[HSE] BaCdIn₃ (I4̄m2): calculated E_gap = 0.0 eV
[HISS] SrMgGa₄ (P6̄m2): calculated E_gap = 0.0 eV
[GW (G0W0@PBE)] NaLiZnSeS (Cm): calculated E_gap = 2.9 eV
[GLLB-SC] beta-beryllia, -2% uniaxial strain along [110]: calculated E_gap = 11.0 eV [experiment: unstrained BeO (wurtzite, P63mc): band gap = 10.6 eV]
[DD-r2SCANH] Cs₂NaAsBr₂Cl₄ (I4/mmm): calculated E_gap = 4.8 eV
[HSEsol] Li₂LaInO₄ (I4̄2m): calculated E_gap = 4.7 eV
[DD-r2SCANH] MgLi₂SnTe₄ (I4̄), at 1 GPa: calculated E_gap = 2.4 eV
[evGW@r2SCAN] zinc-blende cadmium sulphide (F4̄3m), +4.5% shear strain between [110] and [001]: calculated E_gap = 2.4 eV [experiment: unstrained CdS (sphalerite, F-43m): band gap = 2.4 eV]
[HSE] Zn₄GaAl (Pmmm): calculated E_gap = 0.0 eV
[HSE] NaYRuH₆ (F4̄3m), -1.6% biaxial strain in the (111) plane: calculated E_gap = 4.0 eV
[PBEsol+D3] NaAgIn2Se3Te (P1): calculated E_gap = 0.6 eV
[HSE] Sc2InC (R3m): calculated E_gap = 0.0 eV
[mBEEF] VIr₅ (Cmmm): calculated E_gap = 0.0 eV
[rMS-RPBEl] lead hafnate (PbHfO₃) (R3m): calculated E_gap = 3.2 eV [experiment: PbHfO3 (perovskite, Pbam): band gap = 3.4 eV (optical measurement)]
[TM] NiPt₂Fe (P4/mmm): calculated E_gap = 0.0 eV
[DD-PBE0+SOC] BaCaO4 (C2/m): calculated E_gap = 5.7 eV